Simulation summary

We ran MACE-MPA-0+D3(BJ) (machine-learned potential) on BiScO₃ (Cc) (ε_[001] = +0.75%, uniaxial) and found that its volume per atom is 13.9 A^3/atom. As measured, unstrained BiScO3 (C2) has a volume of 13.73 Å³/atom (diffraction).
We ran r2SCAN+D3(BJ) on C₂₀H₁₈F₂N₂O₄ (P1̄) (under 1 GPa) (remark: doubtful: the cell isn't fully relaxed) and found that its volume per atom is 8.2 A^3/atom.
We ran DFT-HSE06 on PdNaCsSe₂ (Imm2) and found that its volume per atom is 29.6 A^3/atom.
When C₁₆H₁₀ZnN₄O₂ (P1̄) (ε_[100] = +1.2%, uniaxial) is calculated with HSE06+D3, the volume per atom is 10.0 A^3/atom.
We ran rVV10 on C₅H₄N₂O₃Se₂ (P1̄) and found that its volume per atom is 11.7 A^3/atom.
We ran DFT-PBEsol on body-centered cubic aluminum (under 5 GPa) and found that its volume per atom is 15.6 A^3/atom. When Al (Fm-3m) at ambient pressure is measured, the volume is 16.60 Å³/atom (diffraction).
We ran DFT-r2SCAN on ZrBaN₂ (R3̄m) and found that its volume per atom is 15.9 A^3/atom.
When lithium hexachloroniobate (LiNbCl₆) (R3̄) is calculated with SevenNet-l3i5 (machine-learned potential), the volume per atom is 26.0 A^3/atom.
We ran DFT-r2SCAN on CoNiCuAl2 (P3m1) (at 3 GPa) and found that its volume per atom is 12.7 A^3/atom.
We ran DFT-PBEsol on Cu₂Rh₇Sr₃ (R3̄m) (under 2.5 GPa) and found that its volume per atom is 17.0 A^3/atom.
When C2Br3N (Cmc21) (at 3 GPa) is calculated with SevenNet-0+D3(BJ) (machine-learned potential), the volume per atom is 18.9 A^3/atom.
When Cd2Hg3S2Se3 (Cm) (-1.2% biaxial strain in the (100) plane) is calculated with DFT-PBEsol, the volume per atom is 27.0 A^3/atom.
We ran DFT-r2SCAN on Cs2SiF6 (Fm-3m) and found that its volume per atom is 19.5 A^3/atom. Experimentally, Cs2SiF6 (Fm-3m) has a volume of 19.52 Å³/atom (diffraction).
We ran HSE06+D3 on C₄H₆I₂N₂Zn (Cmcm) (under 8 GPa) and found that its volume per atom is 12.3 A^3/atom. In experiments on C4H6I2N2Zn (Cmcm) at ambient pressure, the volume is 17.37 Å³/atom (220 K, diffraction).
When CdI2-type hafnium ditelluride (ε_[112̄0] = +1.6%, uniaxial) is calculated with DFT (LDA), the volume per atom is 27.6 A^3/atom.
When RhIrCo₄Si₂ (P4̄m2) is calculated with DFT-r2SCAN (remark: doubtful: it relaxed to a cell whose proportions differ from the given one's by over 8%), the volume per atom is 11.8 A^3/atom.